Calculated properties

Within AFQMC, strontium metasilicate (SrSiO3) in #221 is found to have a volume per atom of 9.8 Å3/atom. When SrSiO3 (C2/c) is measured, the volume is 14.92 Å³/atom (293 K, diffraction).
Li3NaTe2 in #115 was studied in r²SCAN, where its hole eff. mass (directional harmonic avg.) equals 0.589 mₑ.
AlBi2Ca2BO8 in #8 was studied in HSE06 (remark: doubtful: it includes the strain energy of another functional's geometry), where its mixing energy relative to CaBiBO4 and CaBiAlO4 in the C2/m structure equals 27.64 meV/atom.
Cs2SrCdCl6 in Fm-3m (+1.6% biaxial strain in the (110) plane) was studied in r2SCAN+D4, where its static dielectric constant equals 11.0.
Within r²SCAN, D022 InPd3 is found to have an a of 4.124 angstrom, a c lattice constant of 7.521 angstrom, a density ρ of 11.27 g/cc, a mean NN distance of 2.790 angstrom, a distance from palladium to the closest atom in its first coordination shell of 2.790 angstrom and a d_max from Pd to its first coordination shell of 2.916 angstrom. In the lab, it shows a = 4.1, c = 7.476 Å.
Zn3SeTe2 in #186 was studied in AM05 (remark: doubtful: it includes the strain energy of another functional's geometry), where its E_form equals -0.33 eV per atom.
Cr3N in P-6m2 (on the lattice of Co3N) was studied in PBEsol (remark: without LO-TO splitting), where its highest phonon wavenumber at q = 0 (without LO–TO splitting) equals 660 cm^-1.
RhKO2 in #166 was studied in LDA, where its calculated direct band gap equals 1.508 eV.
1T-niobium(IV) selenide in #164 (at p = 2 GPa) was studied in rVV10, where its volume per atom equals 21.7 Å3/atom. In the lab, NbSe2 (P-6m2) at ambient pressure shows a volume of 21.56 Å³/atom (diffraction).
Within HSE06, TiYN in #129 is found to have a volume per atom of 15.9 Å3/atom.
MnFe2Ni in R-3m was studied in PBEsol+SOC, where its near-Fermi-level density of states (DOS, window half-width ≈ 0.2 eV) equals 1.222 states/eV per atom, its largest local spin magnetic moment μ_spin equals 2.751 Bohr magnetons and its largest magnitude of the atomic orbital moment μL equals 0.069 Bohr magnetons.
GaIn3AsSb3 in #6 was studied in r²SCAN, where its volume per atom equals 31.9 Å3/atom.
NbAgIn2 in P4/mmm was studied in r²SCAN, where its ρ(300 K) equals 10.5 micro-ohm cm.
Within HISS, Ba2Sn3O8 in C2/m (remark: without LO-TO splitting) is found to have a highest phonon wavenumber at q = 0 (without LO–TO splitting) of 662 cm^-1.
Within HSE06, ZrTiO4 in C2 is found to have a calculated band gap of 4.14 eV. Measurements on ZrTiO4 (alloy, Pbcn) find a band gap of 3.65 eV (diffuse reflectance at room temperature).
Within rVV10, Au2Br3Cl in #6 is found to have a bulk modulus B0 of 22 GPa.
Within PBEsol, PbCdAsSb in #9 is found to have a volume per atom of 32.5 Å3/atom.
Within PBEsol, Ba4Ge3O10 in #139 (lattice parameters set to Ba4Sn3O10 values) is found to have a near-Fermi-level density of states (DOS, window half-width ≈ 0.4 eV) of 0.286 states/eV per atom.
Within r²SCAN, Sr2CuAl in R3m is found to have a ρ × λ parallel to the c axis of 25.78 10⁻¹⁶ Ω m².
MgCs2SiTe4 in #121 was studied in TPSS, where its E_form equals -0.77 eV per atom.
Within HSE06, Au4Pd6EuLa in #71 is found to have an E_form of -0.64 eV per atom.
rhombohedral molybdenum(IV) sulfide (at p = 1 GPa) was studied in LDA, where its lowest ω_opt(Γ) (< 0 if imaginary) equals 293.7 cm^-1.
Within HSE06, YScIn2N4 in P4mm (-1% biaxial strain in the (001) plane) is found to have a relative change in the (001) interplanar spacing of 0.895 %.
Cd2Si2Bi3Sb in #5 was studied in TM (remark: doubtful: this method may have relaxed the cell to another structure than the given one), where its E_form equals 0.27 eV per atom.
AlZn2Pd3 in #65 was studied in PBEsol, where its volume per atom equals 13.8 Å3/atom.
AgCuHgSiS4 in I-4 was studied in HISS, where its electron effective mass equals 0.23 mₑ.
InY2S in #166 was studied in r2SCAN+rVV10, where its calculated band gap equals 0.00 eV.
PdBe2O4 in #65 was studied in r²SCAN, where its lowest ω_opt(Γ) (< 0 if imaginary) equals -408.4 cm^-1, its average high-frequency dielectric constant equals 5.448 and its static refractive index n(0) averaged over directions equals 2.334.
Within optPBE-vdW, ScY4 in #87 is found to have a near-Fermi-level density of states (DOS, window half-width ≈ 0.2 eV) of 1.651 states/eV per atom.
MoCrSi4C6 in #156 was studied in PBEsol, where its volume per atom equals 10.8 Å3/atom.
Cu2SnS3 in Imm2 (+2% biaxial strain in the (001) plane) was studied in HISS (remark: doubtful), where its calculated band gap equals 1.09 eV.
CoCa3O6 in #12 was studied in PBEsol (remark: without LO-TO splitting), where its highest phonon wavenumber at q = 0 (without LO–TO splitting) equals 680 cm^-1.